1. Bi1 La1 O6 Ru2 (space group R32, no. 155): PBE net spin moment 0.2 μ_B/atom
2. Co1 Ge1 Ti1 (space group P6̄2m, no. 189), (0001)-plane biaxial strain: +1.6%: PBEsol net spin moment 0.1 μ_B/atom
3. VNbO4 (space group I-4m2): r2SCAN net spin moment 0.3 μ_B/atom
4. NbNiSi (space group F-43m), on the lattice of MoNiSi: PBEsol net spin moment 0.0 μ_B/atom
5. P2 Ti1 V1 (space group Imm2, no. 44), (010)-plane biaxial strain: +0.8%: LDA (remark: doubtful: the smearing may have much effect on the result) net spin moment 0.0 μ_B/atom
6. FeRhNiAl (space group Pmmm), on the lattice of FeRhPtAl: PBEsol net spin moment 1.0 μ_B/atom
7. westerveldite (iron arsenide), (010)-plane biaxial strain: +2.4%: PBE net spin moment 0.0 μ_B/atom
8. spinel mercury chromium sulfide, -3% [110] uniaxial strain: HSE06 net spin moment 0.9 μ_B/atom; vs measured: unstrained HgCr2S4 (Fd-3m): saturation moment per atom 0.8571 μB (2 K, SQUID magnetometry)
9. Li12 Mn4 O11 S1 (space group Amm2, no. 38): r2SCAN+rVV10 (remark: not the ground state) net spin moment 0.6 μ_B/atom
10. B4 Co3 Fe5 (space group Cm, no. 8): LDA (remark: doubtful) net spin moment 0.8 μ_B/atom
11. CuMnS2 (space group R-3m): LDA (remark: not the ground state) net spin moment 1.0 μ_B/atom
12. manganese phosphorus trisulfide (space group C2/m, no. 12), (001)-plane biaxial strain: +2.4%: HSE06 net spin moment 0.0 μ_B/atom